Calculated properties

formula  symmetry  case  lab value  theory  remark  magnetic moment per atom [μB/atom]
beta-Co  -  FM spin arrangement  Co (fcc, Fm-3m): saturation moment per atom = 1.7 μB (approximate value)  DFT-PBE  -  1.62
hexagonal LiFeGeO4  P6222  -  -  PBE+U  -  0.24
orthorhombic Gd2FeSbO7  Imma  -  -  PBE+U  -  0.00
tetragonal Pb2FeNbO6  P4/mmm  -  -  DFT-PBE  -  0.41
AlMn  Pm-3m  -  -  DFT-PBEsol  not the ground state  0.00
orthorhombic Mn5NiSnGe  Amm2  -  -  DFT-r2SCAN  -  1.91
FeCl2  Pnn2  -  FeCl2 (R-3m): saturation moment per atom = 1.467 μB (single crystal, in a saturating field, 4.2 K, saturation magnetisation above the metamagnetic transition)  DFT-PBEsol  -  0.00
VSe2  -  2D sheet, lattice parameters set to NbSe2 values  -  DFT-r2SCAN  -  0.36
trigonal KFeMo2O8  P-3m1  -  -  PBE+U  -  0.42
NaCoO2  Pmmn  -  -  DFT-PBEsol  -  0.50
colquiriite-type LiCaCrF6  -  under +2.25% shear between [1-100] and [0001]  -  DFT-PBEsol  -  0.33
Na2ZnVO4  P-6m2  -  -  DFT-r2SCAN  -  0.03
cubic TiF3  Pm-3m  -  -  SCAN  -  0.25
Cr2PbGeI2  -  2D sheet, biaxially strained in plane by +1%  -  DFT-PBE  -  1.36
orthorhombic Cd3MnTe4  Pmm2  -  -  DFT-PBE  -  0.00
orthorhombic VO2  Imma  FM spin arrangement  -  DFT-r2SCAN  -  0.33
monoclinic BaNiInF7  C2/c  -  -  PBE+U  -  0.20
rhombohedral CoNi2Cu2  R3m  (0001) biaxial strain, ε∥ = -1.5%, ε⊥ = 0  -  DFT-PBEsol  -  0.42
monoclinic RbCoCrF6  C2/m  -  -  PBE+U  -  0.33
LiFeCO4  Pnma  -  -  DFT-r2SCAN  -  0.00
CuNiO4  -  2D sheet  -  DFT (LDA)  -  0.00
KMnTiF7  Cmcm  -  -  DFT-r2SCAN  -  0.50
cubic CaMnO3  Pm-3m  P = 2.5 GPa  -  DFT-r2SCAN  -  0.00
WTi2VO8  C222  +3.6% uniaxial strain along [010], other dimensions held  -  DFT-PBEsol  -  0.22